Crystal & Symmetry & System & experimental value & Method & Remark & Highest zone-center phonon [cm-1] \\
\hline
RhNi2Mg3 & P4/mmm & - & - & MACE-MPA-0 (machine-learned potential) & without LO-TO splitting & 284 \\
Ba3Ga2O6 & I4/mmm, no. 139 & - & - & PBEsol & without LO-TO splitting & 587 \\
cubic GaSb & - & - & highest zone-centre phonon = 225.6 cm⁻¹ (zinc blende, Raman scattering) & rev-vdW-DF2 & without LO-TO splitting & 213 \\
MgHg3SeTe3 & R3m, no. 160 & (0001) plane strained biaxially by +1.6%, remaining dimensions unchanged & - & SOGGA & without LO-TO splitting & 248 \\
PbCdSn2Se4 & P2/m & +1.6% biaxial strain in the (001) plane, other dimensions held & - & PET-OMAD-S (machine-learned potential) & without LO-TO splitting & 141 \\
Mg3Cu2In & P4/mmm & - & - & PBEsol & doubtful: the k-mesh, or the interpolation on it, may be too coarse; without LO-TO splitting & 262 \\
SrPdCd4 & P-6m2, no. 187 & - & - & HSE06 & without LO-TO splitting & 175 \\
ZrTiMoPd & F-43m, no. 216 & - & - & PBEsol & without LO-TO splitting & 235 \\
YTiNb2Ge2 & P4mm, no. 99 & - & - & PET-MAD-S 1.6 (machine-learned potential) & without LO-TO splitting & 256 \\
Mg2Pb3 & R-3m, no. 166 & under +1.2% shear between [0001] and [11-20] & - & PBEsol & without LO-TO splitting & 202 \\
Cd3ZnTe3S & Pmm2, no. 25 & uniaxial strain ∥ [001]: -2% & - & PET-OMat-S (machine-learned potential) & without LO-TO splitting & 245 \\
HfMo2O8 & P-3m1, no. 164 & - & - & rVV10 & doubtful: it relaxed to a cell whose proportions differ from the given one's by over 8%; without LO-TO splitting & 979 \\
Pb5STe4 & R3m & - & - & PBEsol & without LO-TO splitting & 202 \\
LiAg2Si & Fm-3m, no. 225 & - & - & WC & without LO-TO splitting & 358 \\
YRhInAl4 & P4/mmm & - & - & SevenNet-l3i5 (machine-learned potential) & without LO-TO splitting & 326 \\
Sc3As2S & P-3m1, no. 164 & biaxially strained by +2.4% in the (0001) plane & - & PET-OMAD-S (machine-learned potential) & without LO-TO splitting & 296 \\